Calculated properties

Compound; Space group; System; Functional; Remark; Result; lab value
LaBiFe2O6; Pmn21; -; MACE-MPA-0 (machine-learned potential); -; "modulus of rigidity (Hill average) 62.92 GPa; polycrystalline Young's modulus (Hill) 165.9 GPa; highest Γ-point phonon frequency of the simulation cell 520.3 cm-1; Poisson's ratio (Hill) 0.318; polycrystalline P-wave velocity 5.672 km s⁻¹; transverse acoustic velocity vT in polycrystalline form 2.928 km s⁻¹"; -
MnP-type molybdenum monoarsenide; -; -0.75% uniaxial strain parallel to [010]; AM05; -; density of states within about 0.2 eV of the Fermi energy 0.611 states/eV per atom; -
NaAg2AlH6; Fm-3m; -; MS-B86bl; -; heat of formation 0.4 eV/atom; -
ordered YAs0.5Sb0.5; P3m1; 1.5 GPa; SOGGA; -; computed band gap 0.0 eV; -
cubic germanium telluride; -; 4 GPa; DFT (r2SCAN); -; "lattice parameter a 5.842 Å; ρ 6.671 g/cm³; mean nearest-neighbour distance 2.921 Å; minimum first-shell distance around Ge 2.921 Å; maximum distance from Ge to its first-shell neighbors 2.921 Å; (V − V0)/V0 -6.620 %"; "GeTe (cubic rock-salt, Fm-3m) at ambient pressure: a = 6 Å; GeTe (halite, Fm-3m) at ambient pressure: density 6.14 g/cm³"
YCo3; R-3m; -; DFT (PBEsol); -; "density of states within about 0.4 eV of the Fermi energy 1.336 states/eV per atom; DOS spin polarization near EF -55.73 %; maximum site-projected spin moment 1.450 Bohr magnetons"; ordered moment 0.8 μB (single crystal, for Co, polarised neutron diffraction)
lanthanum scandium aluminum oxide LaScAl2O6; P-3m1; -; MACE-MPA-0 (machine-learned potential); -; heat of formation -3.3 eV/atom; -
NiPdSn2O8; Imm2; -; DFT (r2SCAN); doubtful: the average over energy may be far from the value at the Fermi level itself, and can even change the other way; density of states within about 0.4 eV of the Fermi energy 0.239 states/eV per atom; -